{"formula": "WMnB", "sg": "P-62m", "xc": "DFT-PBE", "theoretical bandgap energy [eV]": 0.00}
{"formula": "AuCdSn3", "sg": "R-3m", "xc": "DFT-PBEsol", "theoretical bandgap energy [eV]": 0.00}
{"formula": "CaSn2I6", "sg": "R-3m", "xc": "r2SCAN+rVV10", "theoretical bandgap energy [eV]": 2.17}
{"formula": "LaAuO2", "sg": "Pnnm", "xc": "hybrid DFT (HSE06)", "theoretical bandgap energy [eV]": 3.29}
{"formula": "KAlTe2", "sg": "C2/c", "xc": "hybrid DFT (HSE06)", "theoretical bandgap energy [eV]": 2.82}
{"formula": "RbTlMgF6", "sg": "Imma", "case": "no spin", "xc": "DFT (r2SCAN)", "theoretical bandgap energy [eV]": 3.71}
{"formula": "K2RhO3", "sg": "Cmcm", "xc": "DFT (r2SCAN)", "theoretical bandgap energy [eV]": 0.00}
{"formula": "NbTeBr3", "sg": "P2/c", "case": "start: r²SCAN", "xc": "GW (G0W0 from r2SCAN)", "theoretical bandgap energy [eV]": 1.69}
{"formula": "RbCu2Cl3", "sg": "Cmc2_1", "xc": "hybrid DFT (HSE06)", "theoretical bandgap energy [eV]": 2.84}
{"formula": "PI4Cl3", "sg": "P2_1/m", "xc": "r2SCAN+D4", "theoretical bandgap energy [eV]": 1.66}
{"formula": "CaHI", "sg": "P4/nmm", "xc": "hybrid DFT (HSE06)", "theoretical bandgap energy [eV]": 4.34}
{"formula": "Ag2S", "sg": "Cmcm", "xc": "HSEsol", "theoretical bandgap energy [eV]": 1.23, "experiment": "Ag2S (α, monoclinic): band gap 1.0 eV (298 K, approximate value)"}
{"formula": "LiBF4", "sg": "I4_1/amd", "xc": "DD-RSH-CAM", "theoretical bandgap energy [eV]": 16.67}
{"formula": "Ba2AgReO6", "sg": "C2/m", "xc": "DFT (r2SCAN)", "theoretical bandgap energy [eV]": 1.60}
{"formula": "CsZnF3", "sg": "Pm-3m", "xc": "PBE0", "theoretical bandgap energy [eV]": 6.91}
{"formula": "Bi2Th5S13", "sg": "P-3m1", "xc": "hybrid DFT (HSE06)", "theoretical bandgap energy [eV]": 1.26}
{"formula": "BiSb3S6", "sg": "Pmc2_1", "xc": "hybrid DFT (HSE06)", "theoretical bandgap energy [eV]": 1.83}
{"formula": "KBaPdAs", "sg": "Pnma", "xc": "DFT (r2SCAN)", "theoretical bandgap energy [eV]": 0.36}
{"formula": "NaCl-type CsF", "xc": "hybrid DFT (HSE06)", "theoretical bandgap energy [eV]": 7.38, "experiment": "band gap 9.9 eV"}
{"formula": "wolframite-type ScNbO4", "sg": "P2/c", "xc": "r2SCANh", "theoretical bandgap energy [eV]": 4.92, "experiment": "band gap 4.8 eV (monoclinic wolframite-type, powder, UV-vis diffuse reflectance)"}
{"formula": "LuY2O4Br", "sg": "R-3m", "xc": "hybrid DFT (HSE06)", "theoretical bandgap energy [eV]": 4.67}
{"formula": "LiCu3O3", "sg": "P4/mmm", "xc": "DFT (r2SCAN)", "theoretical bandgap energy [eV]": 0.00}
{"formula": "Ba2CdO2S", "sg": "R3m", "xc": "hybrid DFT (HSE06)", "theoretical bandgap energy [eV]": 3.45}
{"formula": "PaTaO5", "sg": "C2/c", "xc": "hybrid DFT (HSE06)", "theoretical bandgap energy [eV]": 4.42}